PbCd3Se2Te2 (space group Cm)
functional: MACE-MPA-0 (machine-learned potential)
volume: 35 Å³ per atom

wurtzite AlN (space group P63mc)
functional: vdW-DF-cx
volume: 11 Å³ per atom
experiment: volume = 10.43 Å³/atom (diffraction)

TiSiS2 (space group Pmm2), ε_[100] = +0.5%, uniaxial
functional: PBE+D3(BJ)
volume: 16 Å³ per atom

TaNbSe3 (space group P21/m)
functional: PET-OMAD-S (machine-learned potential)
lowest optical phonon frequency at Γ (imaginary shown as negative): 76.19 cm-1

W2MoS5Se (space group Cm), -2% uniaxial strain along [010]
functional: PET-MAD-S 1.6+D3(BJ) (machine-learned potential)
volume: 18 Å³ per atom

GeSi5N8 (space group Pm), +1% biaxial strain in the (010) plane
functional: DFT-LDA
computed minimum direct band gap: 4.205 eV

TaNbN2 (space group Pmm2), at 3 GPa
functional: DFT (PBEsol)
a: 2.856 Å
b-axis lattice constant: 2.921 Å
lattice constant c: 5.057 Å
D_calc: 11.88 g/cm^3
mean nearest-neighbour distance: 2.201 Å
min. N–1NN distance: 2.193 Å

ZrTiN2 (space group P-6m2)
functional: r2SCAN+SOC
density of states within about 0.2 eV of the Fermi energy: 0.281 states/eV per atom

NaLi3H8N4 (space group C2)
functional: r2SCAN meta-GGA
volume: 9 Å³ per atom

In4PAs3 (space group Pmm2), +2.4% biaxial strain in the (001) plane
functional: GFN1-xTB (tight binding)
remark: without LO-TO splitting
maximum zone-center phonon frequency (no LO-TO splitting): 322 cm-1

Be2Zn2S3Se (space group P3m1)
functional: SevenNet-0 (machine-learned potential)
lowest optical phonon frequency at Γ (imaginary shown as negative): 60.82 cm-1

Cd2FeClBr5 (space group P3m1), -2.25% biaxial strain in the (0001) plane
functional: rVV10
strain along the (0001) plane normal: 2.041 %

Ni3PdGeSi3 (space group Pm)
functional: PET-OMat-S (machine-learned potential)
formation energy: -0.4 eV atom⁻¹

Cd2SeTe (space group Pmc21)
functional: DFT (PBEsol)
computed band gap: 0.5 eV

PtS (space group P42/mmc), +1% biaxial strain in the (001) plane
functional: optB88-vdW
strain energy E_s: 1.899 meV atom⁻¹
mean in-plane stress σ_∥ (positive = tensile): 1.600 GPa

Ni2Sn (space group P63/mmc), pressure: 10 GPa
functional: PET-OMat-S (machine-learned potential)
volume: 13 Å³ per atom

alpha-MgCl2 (space group R-3m)
functional: LDA+SOC
electron effective mass m*: 0.36 m_e

La2CoO4 (space group I4/mmm)
functional: DFT (PBE)
net magnetic moment μ: 0.2 μB per atom

Ni4SiGe3 (space group Pm)
functional: DFT (PBEsol)
D_calc: 7.799 g/cm^3
mean nearest-neighbour distance: 2.310 Å
a: 5.299 Å
b-axis lattice constant: 3.395 Å
lattice constant c: 5.689 Å
β (conventional cell): 90.07 deg

Hf2InC MAX phase (space group P63/mmc)
functional: WC
density of states within about 0.2 eV of the Fermi energy: 0.246 states/eV per atom

W3MoO12 (space group I4mm), (001)-plane biaxial strain: -1%
functional: DFT (PBEsol)
remark: doubtful
electron effective mass m*: 0.23 m_e

Ga4Al4P3As5 (space group Pm), ε_[010] = +0.8%, uniaxial
functional: GFN1-xTB (tight binding)
volume: 22 Å³ per atom

MnNiTi2O6 (space group R3)
functional: DFT (PBE)
remark: not the ground state; doubtful: it includes the strain energy of another functional's geometry
formation energy: -2.4 eV atom⁻¹

InGa3Sb4 (space group P-4m2)
functional: DFT (PBEsol)
lowest optical phonon frequency at Γ (imaginary shown as negative): 37.95 cm-1